Computed values

When NbSn2 (P6222) is calculated with r²SCAN, the Re ε_r at 633 nm wavelength is 11 and the dielectric loss factor ε″ at 633 nm wavelength is 29.
When La2CuScSe5 (Cmc21) is calculated with r²SCAN, the electron DOS mass m_de is 2.3 m_e, the effective density of states in the conduction band at 300 K is 8.9e+19 cm^-3, the E_CB2 − E_CB1 is 0.27 eV, the hole effective mass m_p* is 0.65 m_e, the valence-band density-of-states effective mass is 0.78 m_e and the hole effective density of states (Nv) at 300 K is 1.7e+19 cm^-3.
When Sc6Ag2CO (Fm-3m) is calculated with r²SCAN, the electronic density of states at the Fermi level N(E_F) is 0.69 per eV per atom.
When TlSr2AcS4 (P2/m) is calculated with r2SCAN+rVV10, the electron DOS mass m_de is 0.82 m_e, the effective density of states in the conduction band at 300 K is 1.8e+19 cm^-3, the E_CB2 − E_CB1 is 1.81 eV, the hole effective mass m_p* is 0.59 m_e, the valence-band density-of-states effective mass is 0.67 m_e and the hole effective density of states (Nv) at 300 K is 1.4e+19 cm^-3.
When Y3AgSiSe7 (P63) is calculated with r²SCAN, the m_h* (ab plane) is 0.72 m_e and the hole eff. mass (c direction) is 3.3 m_e.
When BaPtAuBi2 (P21/m) is calculated with r2SCAN+rVV10, the Re ε_r at 633 nm wavelength is 0.32 and the dielectric loss factor ε″ at 633 nm wavelength is 15.
We ran r²SCAN on Na2CuP4O12 (C2/c) and found that its energy above the hull (EAH) is 0.0 meV/atom, its cohesive energy (E_coh) is 5.03 eV per atom and its mass per unit volume is 2.91 g/cc.
When Li2AgCrF8 (Cmmm) is calculated with r2SCAN+U, the m*_h,a is 1.4 m_e and the hole eff. mass (c direction) is 1.9 m_e.
We ran r2SCAN+rVV10 on CsPH (P1) and found that its formation energy per atom is -0.44 eV per atom.
When CuInSeS (I212121) is calculated with r²SCAN, the electron DOS mass m_de is 0.054 m_e, the effective density of states in the conduction band at 300 K is 3.1e+17 cm^-3, the E_CB2 − E_CB1 is 1.88 eV, the hole effective mass m_p* is 0.90 m_e, the valence-band density-of-states effective mass is 1.3 m_e and the hole effective density of states (Nv) at 300 K is 3.8e+19 cm^-3.
We ran r2SCAN+rVV10 on Sr3CaSb2S (Immm) and found that its energy spacing of the two uppermost valence bands is 0.00 eV.
We ran r²SCAN on Dy4GaSbS9 (Aea2) and found that its atomic volume is 21.9 Å³ per atom. In experiments on it, the volume is 21.73 Å³/atom (293 K, diffraction).
We ran r²SCAN on CsPO3 (P21/c) and found that its atomic volume is 18.7 Å³ per atom.
We ran r²SCAN on HfMn6Si6 (P6/mmm) and found that its plasma energy is 1.74 eV, its RMS Fermi velocity is 2.68 ×10⁵ m/s, its figure of merit ρ_0λ is 46.2 ×10⁻¹⁶ Ω m², its minimum plasma frequency is 1.61 eV, its maximum plasma energy ħω_p is 1.96 eV and its product of resistivity and electron mean free path along the most favourable axis is 40.3 ×10⁻¹⁶ Ω m².
When YGaF6 (C2/m) is calculated with r2SCAN+rVV10, the Y 4d electron count per atom (filled states) is 0.9, the occupied Y 4d band centre relative to the VBM is -2.30 eV, the Ga 4s electron count per atom (filled states) is 0.4, the occupied Ga 4s band centre relative to the VBM is -4.98 eV, the Ga 4p electron count per atom (filled states) is 0.5 and the occupied Ga 4p band centre relative to the VBM is -3.08 eV.
When LaYRh2 (Amm2) is calculated with r²SCAN, the colour parameter L* is 81, the a* value is 0.00, the CIELAB b* (+ yellow, − blue) is 3 and the metric chroma C*_ab is 3.